PBEsol run on CoNiSi4 (R-3m, rhombohedral), +1.5% axial strain in the [0001] direction (remark: doubtful) finished: mean transverse normal strain = -0.349 %
PBE+D3(BJ) run on Mo3ReS7Se (P3m1, trigonal), -2% (0001) biaxial strain finished: magnetic moment = 0.00 μB per atom
WC run on CsTlHfF6 (P3m1, trigonal) finished: E_f = -3.41 eV/atom
PBEsol run on Ga5AlN6 (P3m1, trigonal) finished: electron effective mass = 0.19 mₑ
LDA run on SnGe (Imm2, orthorhombic), biaxially strained by +2% in the (010) plane, cell otherwise fixed (remark: doubtful) finished: density of electronic states g(E) within roughly 0.2 eV on either side of the Fermi level = 0.144 states/eV per atom
PBEsol run on B4PAsSb2 (Cm) finished: E_f = 0.14 eV/atom
PET-OMAD-S (machine-learned potential) run on CuAu-ordered AlInAs2 (P-4m2), +0.8% uniaxial strain along [110] finished: min. optical phonon freq. at Γ (imag. as negative) = 61.55 cm-1
r2SCAN run on Na4AgF3Br2 (Immm, orthorhombic), +1% axial strain in the [010] direction finished: calculated E_gap = 2.17 eV
PBE run on AuNiPdSn (P3m1, trigonal), -1.2% (11-20) biaxial strain finished: density of electronic states g(E) within roughly 0.2 eV on either side of the Fermi level = 0.526 states/eV per atom, average Fermi velocity = 4.668 10⁵ m/s, E_strained − E_unstrained = 1.088 meV/atom, average of the two in-plane principal stresses (tension taken as positive) = -0.804 GPa
r2SCAN run on SnGeSe2 (R-3m, rhombohedral) finished: E_f = -0.26 eV/atom
GW (G0W0 from PBEsol) run on zinc-blende TiC (F-43m, cubic) finished: calculated direct band gap = 0.914 eV
r2SCAN run on Nb5N6 (P63/mcm, hexagonal), +3% (0001) biaxial strain finished: atomic volume = 11.6 Å³ per atom; vs measured: unstrained Nb5N6 (P63/mcm): volume = 11.02 Å³/atom (diffraction)
PBE0@PBE run on orthorhombic SnSe (Pnma, orthorhombic) finished: calculated E_gap = 1.58 eV; vs measured: band gap = 0.9 eV (orthorhombic GeS type)
PET-MAD-S 1.6 (machine-learned potential) run on BaLu2Ti (P-6m2) finished: E_f = 0.33 eV/atom
PET-MAD-S 1.6 (machine-learned potential) run on Sn3SSe2 (Immm, orthorhombic) finished: min. optical phonon freq. at Γ (imag. as negative) = -102.9 cm-1
r2SCAN run on TaNb2P3 (Amm2) finished: E_f = -1.07 eV/atom
PBEsol run on Sr2TiSnO6 (I4/m, tetragonal), +1% (001) biaxial strain finished: electron effective mass = 0.62 mₑ
LDA run on SnS2, sheet finished: calculated direct band gap = 1.704 eV
PBEsol run on Ni3SeO6 (R3), on the lattice of Ni3TeO6 finished: average nearest-neighbor distance = 1.964 angstrom, mean bond length between the Se site and its 6 nearest neighbours = 1.958 angstrom
MACE-MPA-0 (machine-learned potential) run on WV3O8 (C2/m, monoclinic) (remark: without LO-TO splitting) finished: ω_max(Γ) = 730 cm-1
PBE+U run on CsZnCrF6 (Imma, orthorhombic) finished: magnetic moment = 0.33 μB per atom
PBE run on BiRuO3 (R3c, rhombohedral), -0.75% axial strain in the [0001] direction finished: density of electronic states g(E) within roughly 0.2 eV on either side of the Fermi level = 0.682 states/eV per atom, E_strained − E_unstrained = 0.274 meV/atom, uniaxial stress (+ tensile, − compressive) = -0.754 GPa
LDA run on InAlP2 (F-43m, cubic) (remark: doubtful: it includes the strain energy of another functional's geometry) finished: total energy with respect to the P-4m2-ordered phase = 13.43 meV/atom
SevenNet-0 (machine-learned potential) run on Sn2SSe (Pmm2), +0.75% uniaxial strain along [001] finished: E_strained − E_unstrained = 0.070 meV/atom, uniaxial stress (+ tensile, − compressive) = 0.110 GPa
PBEsol run on Ca2Nb2O7 (Cmc21) (remark: doubtful) finished: hole effective mass mh* harmonically averaged over directions = 1.820 mₑ
PBE run on FeNi2 (Fmmm, orthorhombic) finished: cell length a = 3.557 angstrom, cell length b = 3.559 angstrom, cell length c = 10.58 angstrom, theoretical density = 8.587 g/cm^3, average nearest-neighbor distance = 2.503 angstrom; vs measured: FeNi2 (awaruite, Pm-3m): density = 8.1 g/cm³ (natural mineral, specific gravity, minor Co, S and SiO2)
PBEsol run on PbCdS2 (R-3m, rhombohedral) finished: theoretical density = 7.058 g/cm^3, average nearest-neighbor distance = 2.780 angstrom, cell length a = 4.000 angstrom, cell length c = 19.55 angstrom, mean bond length between the S site and its 6 nearest neighbours = 2.830 angstrom
MACE-MPA-0+D3(BJ) (machine-learned potential) run on InS, sheet finished: average in-plane Young's modulus of the sheet = 60.39 N/m
GLLB-SC run on cubic BaSnO3, ε = +1% along [001], all other strain components zero (remark: doubtful) finished: hole effective mass mh* harmonically averaged over directions = 1.195 mₑ
PBE+D3(BJ) run on AsPN2Cl4 (Cm, monoclinic), ε = +4.5% along [010], all other strain components zero finished: E_strained − E_unstrained = 1.287 meV/atom, uniaxial stress (+ tensile, − compressive) = 0.469 GPa
PBE+D3(BJ) run on Li5PO (F-43m, cubic) finished: electron effective mass = 0.13 mₑ
PBEsol run on Co5PdGe2Si (Amm2, orthorhombic), pressure: 3 GPa finished: atomic volume = 11.7 Å³ per atom